Computed values

alpha-MoSi2 (I4/mmm) by vdW-DF3-opt2 -> heat of formation -0.48 eV per atom [experimental value: formation enthalpy -31.48 kcal/mol, or -0.455 eV/atom (298 K)]
tetragonal BTO (P4mm, tetragonal) by rev-vdW-DF2 -> heat of formation -3.34 eV per atom [experimental value: formation enthalpy -1659.8 kJ/mol (298 K)]
Hg3Se2Br2 (C2/m, monoclinic) by vdW-DF3-opt2 -> length of lattice vector a 17.520 angstrom, b 9.302 angstrom, c-axis lattice parameter 10.000 angstrom, angle β between lattice vectors a and c 90.62 deg [experimental value: a = 17.529, b = 9.408, c = 9.775 Å (on the paper's own axes)]
Th3N4 (R-3m) by BEEF-vdW -> volume per atom 17.2 A^3/atom [experimental value: volume 16.94 Å³/atom (diffraction)]
lacunar spinel GaV4Se8 (F-43m) by DFT (PBEsol) -> length of lattice vector a 10.053 angstrom [experimental value: a = 10.135 Å (diffraction)]
fluorite cadmium(II) fluoride, on the r2SCAN structure by r2SCAN with independent particles and HSE06's gap, at long wavelengths -> RI 1.59, linear birefringence 0.000 [experimental value: refractive index 1.53 (at 5500 nm)]
baghdadite (ZrCa3Si2O9) by DFT (PBEsol) -> heat of formation -3.21 eV per atom
wurtzite BeO (P63mc) by rVV10 -> volume per atom 7.1 A^3/atom [experimental value: volume 6.90 Å³/atom (diffraction)]
rutile germania (P42/mnm, tetragonal) by optB88-vdW -> second-order elastic constant C33 507 GPa, second-order elastic constant C44 136 GPa, second-order elastic constant C66 236 GPa [experimental value: C33 599.4 GPa (single crystal, ultrasonics), C44 161.5 GPa (rutile structure, 298 K), C66 258.4 GPa (rutile structure, 298 K)]
barium manganite (BaMnO3) (P63mc, hexagonal) by vdW-DF2 -> volume per atom 14.6 A^3/atom [experimental value: BaMnO3 (P63/mmc): volume 13.03 Å³/atom (diffraction)]
zinc-blende AlAs (F-43m), on the r2SCAN structure by G₀W₀@r2SCAN -> calculated direct gap E_g^dir 3.25 eV [experimental value: smallest direct gap 3.0 eV (298 K)]
Ru2CeSi2 (I4/mmm, tetragonal) by AM05 -> length of lattice vector a 4.148 angstrom, c-axis lattice parameter 9.588 angstrom [experimental value: a = 4.185, c = 9.794 Å (diffraction)]